Formula, Space group, System, Method, Remark, Result, experiment
hexagonal BiPO4, P3121, -, HSE06, -, E_form -1.98 eV atom⁻¹, "BiPO4 (monoclinic, P21/c): formation enthalpy -1173 kJ/mol, or -2.026 eV/atom"
SrMg, No. 221, -, r2SCAN, -, D_calc 2.51 g/cm³; energy relative to competing phases 37 meV/atom; cohesive energy per atom 1.80 eV atom⁻¹; density of states at the Fermi level 0.89 per eV per atom, -
Hf3Sn(0001) slab, No. 194, -, r2SCAN+rVV10, -, specific surface energy 1.80 J/m2, -
Y8Sc18VN27, No. 12, -, r2SCANh, the magnetic order is undecided, maximum local moment m_max 1.54 Bohr magnetons; magnetization 0.04 T, -
CdAlSbS, No. 29, -, r2SCAN+rVV10, -, D_calc 4.56 g/cm³; energy relative to competing phases 47 meV/atom; cohesive energy per atom 3.27 eV atom⁻¹, -
Mg2RuZn3, No. 166, -, r2SCAN, -, E_form -0.24 eV atom⁻¹, -
CaAsP2, No. 2, -, HSE06, -, calculated smallest direct gap 0.39 eV; calculated Eg^SOC 0.39 eV, -
Hg4CdTeSe4, No. 119, -, PBEsol, -, D_calc 7.58 g/cm³; density of states at the Fermi level 0.01 per eV per atom, -
AgZn2AlO4, No. 121, -, r2SCAN, -, incompressibility 140 GPa, -
η-Mn3N2, I4/mmm, (112) surface, r2SCAN, -, specific surface energy 1.54 J/m2, -
Li2PdSb, Fm-3m, (221) surface, r2SCAN+rVV10, -, WF 3.62 eV, -
CuZnZrTe3, C2/m, (20-1) surface, the study of adsorption in BEEF-vdW (on RPBE's structures), -, BEEF-vdW ensemble uncertainty in the H adsorption energy 0.10 eV, -
In4As3P, Pmm2, (110) surface, r2SCAN+rVV10, -, specific surface energy 0.87 J/m2, -
ilmenite-type LiAsO3, R-3, -, perturbation theory for the dielectric response (r2SCAN), -, clamped-ion dielectric constant ε∞ for polaron modeling 3.36, -
BaPd2GeAs, No. 139, -, r2SCAN, -, D_calc 7.84 g/cm³; energy relative to competing phases 53 meV/atom; cohesive energy per atom 4.18 eV atom⁻¹; density of states at the Fermi level 0.38 per eV per atom, -
Ag2CdSiTe2Se2(100) slab, No. 5, -, r2SCAN+rVV10, -, ionisation potential from a semi-local functional 5.18 eV; χ (semilocal DFT) 4.08 eV, -
SrSnGeO5, No. 15, -, r2SCAN+rVV10, -, E_form -2.36 eV atom⁻¹, -
Bi4Ta2O11, No. 2, -, "r2SCAN, of the electrons alone, at long wavelengths", -, optical anisotropy Δn 0.085; refractive index n 2.380, -
BaCrO4, Pnma, -, r2SCAN, -, E_form -2.58 eV atom⁻¹, "formation enthalpy -1446 kJ/mol, or -2.498 eV per atom"
L21 GdAu2In(110) slab, -, -, RPBE, -, H adsorption energy (RPBE) 0.07 eV; CH3 adsorption energy (RPBE) 1.02 eV; RPBE adsorption energy of H relative to that of CH3 -0.95 eV, -
GaSnO2, No. 166, V_O⁰, r2SCAN, -, change in total supercell magnetisation on introducing a vacancy 0.00 Bohr magnetons, -
PdSnSe2(121) slab, No. 31, -, r2SCAN+rVV10, -, specific surface energy 0.71 J/m2, -
Ba2Gd2O5, No. 99, -, r2SCAN, -, "maximum local moment m_max 6.80 Bohr magnetons; magnetization 0.00 T; lowest energy among non-FM spin configurations, referenced to FM -2 meV per magnetic atom", -
TlCdCl3(314) slab, No. 62, -, r2SCAN+rVV10, -, specific surface energy 0.35 J/m2, -
CaHg3, No. 194, -, r2SCAN+rVV10, -, volume 23.8 Å^3/atom, -
Ba2CuS3, No. 71, -, r2SCAN, -, E_form -1.68 eV atom⁻¹, -
Cu2Sn, No. 129, -, r2SCAN, -, rigidity modulus 38 GPa; Young's modulus (Y) 102 GPa, -
raspite (PbWO4), -, "V_O⁰, O-rich regime", r2SCAN, -, E_f 5.08 eV, -
LiSiBO4, I-4, (101) surface, r2SCAN+rVV10, may be polar, specific surface energy 1.41 J/m2, -
PKU-5 (Al4B6O15), -, -, "a search for hops corrected in HSE06 (with a learned potential, which alone relaxed some or all structures)", -, HSE06-calculated migration energy Em for 3D diffusion of H_i 1.132 eV, -
PbZr2O2, No. 139, N_i, r2SCAN, -, change in cell volume induced by one extra nitrogen atom 10.4 Å^3; Δμ_tot of the cell upon incorporation of a single N atom 0.00 Bohr magnetons, -
AuGeTe, No. 31, -, r2SCAN+D4, -, total magnetic moment per atom 0.00 μB per atom, -